rock salt CaS in Fm-3m was studied in GGA-PBE, where its a equals 5.717 Å, its ρ_calc equals 2.565 g/cm3, its mean NN distance equals 2.858 Å, its shortest S nearest-neighbour distance equals 2.858 Å and its maximum first-shell bond length around sulfur equals 2.858 Å. In experiments on it, a = 5.695 Å (powder, 298 K) and the density is 2.59 g/cm³ (oldhamite, cubic).
Within r²SCAN, cubic LaZrSr2O6 in Fm-3m is found to have a mean density of states in a window of roughly ±0.2 eV centred on EF of 0.682 states/eV per atom.
Within LDA, hexagonal ordered Sn0.5Ge0.5 in P63mc (+2.4% uniaxial deformation along [0001]) is found to have a mean density of states in a window of roughly ±0.2 eV centred on EF of 0.043 states/eV per atom, a strain-induced change in total energy of 5.650 meV/atom and a σ (uniaxial, tension positive) of 2.682 GPa.
tetragonal NiPd2PtSi4 in P4mm was studied in MACE-MPA-0 (machine-learned potential) (remark: without LO-TO splitting), where its highest optical phonon frequency at Γ equals 359 cm⁻¹.
B2 RuAl in Pm-3m (-2.4% uniaxial strain along [001]) was studied in LDA+SOC, where its mean density of states in a window of roughly ±0.2 eV centred on EF equals 0.779 states/eV per atom and its mean magnitude of the group velocity on the Fermi surface equals 5.527 10⁵ m/s.
Within GFN1-xTB (tight binding), IrCoNi2Si4 in Pm (remark: doubtful: it relaxed to a cell whose proportions differ from the given one's by over 8%) is found to have a V/N of 13.8 Å3/atom.
Fe2RuGa in Fm-3m was studied in GGA-PBEsol, where its net spin moment equals 1.30 μB/atom.
Within PW91, MgNi2AgGe2 in Pmn21 (+3.38% shear strain between [100] and [010]) is found to have a mean density of states in a window of roughly ±0.4 eV centred on EF of 0.404 states/eV per atom.
vacancy-ordered double perovskite ZrRb2Cl6 in Fm-3m was studied in r²SCAN, where its V/N equals 29.4 Å3/atom. Measurements on it find a volume of 29.29 Å³/atom (diffraction).
Within GGA-PBEsol, cubic NbZrPb2O6 in Fm-3m is found to have a formation energy from the elements of -2.31 eV/atom.
Within PET-MAD-S 1.6 (machine-learned potential), cubic CrLiCsO4 in F-43m (-3% isotropic strain within the (111) plane) is found to have a strain-induced change in total energy of 8.330 meV/atom and an average in-plane stress (tensile positive) of -2.343 GPa.
orthorhombic ordered SrZr0.5Hf0.5O3 in Pmm2 (with the lattice vectors of Sr2ZrTiO6) was studied in GGA-PBEsol, where its mean NN distance equals 2.118 Å and its Hf-site bond length averaged over the 5 nearest neighbours equals 2.000 Å.
Within PET-OMAD-S (machine-learned potential), cubic Co7Zr4Ge6 in Im-3m (-0.5% uniaxial deformation along [110]) is found to have a strain-induced change in total energy of 0.302 meV/atom and a σ (uniaxial, tension positive) of -1.407 GPa.
Hf3Ni2Si3 in Cmcm (+1.5% biaxial strain in the (001) plane, other dimensions held) was studied in LDA, where its mean NN distance equals 2.439 Å, its shortest Si nearest-neighbour distance equals 2.269 Å and its maximum first-shell bond length around silicon equals 2.820 Å.
hexagonal ScInO3 in P63/mmc was studied in SevenNet-0 (machine-learned potential), where its formation energy from the elements equals -2.55 eV/atom.
Within GGA-PBEsol, cubic Al3BN4 in P-43m is found to have a static dielectric constant κ of 9.8.
Within r²SCAN, trigonal Al3P2As in P3m1 is found to have a hole eff. mass (directional harmonic avg.) of 0.335 m0, a GH of 49.36 GPa, an E_Hill of 124.2 GPa, an elastic stiffness constant C11 of 160.5 GPa and an elastic stiffness constant C12 of 52.90 GPa.
Within PET-OMAD-S (machine-learned potential), Cs2TaVS6 in Fm-3m is found to have a formation energy from the elements of -0.95 eV/atom.
Within BLYP+U, orthorhombic MnO in Pmc21 is found to have a net spin moment of 0.00 μB/atom.
AuZn in R-3m was studied in GGA-PBE, where its mean density of states in a window of roughly ±0.2 eV centred on EF equals 0.301 states/eV per atom and its mean magnitude of the group velocity on the Fermi surface equals 10.84 10⁵ m/s.
Within WC, cubic NbFeCaSrO6 in F-43m is found to have a mean density of states in a window of roughly ±0.2 eV centred on EF of 0.408 states/eV per atom, a spin polarisation near the Fermi level of -98.76 % and a largest atomic spin magnetic moment of 0.956 μB.
Within PET-OMat-S (machine-learned potential), tetragonal ordered Cd0.5Hg0.5Se in P-4m2 (-1.5% isotropic strain within the (001) plane) is found to have a V/N of 30.1 Å3/atom.
hexagonal GaIn2As3 in P63mc (-0.5% isotropic strain within the (0001) plane) was studied in PET-MAD-S 1.6 (machine-learned potential), where its V/N equals 26.4 Å3/atom.
monoclinic AlIn5P2As4 in Pm (-2.4% equibiaxial strain in (001), other strain components zero) was studied in PBE0, where its theoretical min. direct gap equals 1.693 eV.
tetragonal RuCo2Nb in P4/mmm was studied in GGA-PBEsol, where its V/N equals 12.5 Å3/atom.
Within GGA-PBE, monoclinic Al2YBN4 in Pm is found to have a conduction-band effective mass of 0.34 m0.
rhombohedral Si7C3 in R3m (+0.75% isotropic strain within the (0001) plane) was studied in MEAM (force field), where its strain-induced change in total energy equals 1.253 meV/atom and its average in-plane stress (tensile positive) equals 1.948 GPa.
trigonal Ge2ScGaSe5 in P3m1 was studied in rSCAN (remark: doubtful), where its mean density of states in a window of roughly ±0.2 eV centred on EF equals 0.075 states/eV per atom.
Within rev-vdW-DF2, Ge2SbAsTe5 in P3m1 (+1.6% biaxial strain in the (0001) plane) is found to have a strain-induced change in total energy of 3.653 meV/atom and an average in-plane stress (tensile positive) of 1.246 GPa.
Within MACE-MPA-0+D3(BJ) (machine-learned potential), In7GaTe4Se4 in Pm (-1% uniaxial strain along [100]) is found to have a V/N of 31.8 Å3/atom.
Within GGA-PBE, Rb3Cl2Br in P-3m1 is found to have a theoretical min. direct gap of 4.546 eV.
wurtzite ZnSe in P63mc (-3% isotropic strain within the (0001) plane) was studied in Stillinger-Weber (force field), where its V/N equals 22.0 Å3/atom. As measured, unstrained ZnSe (P63mc) has a volume of 22.39 Å³/atom (diffraction).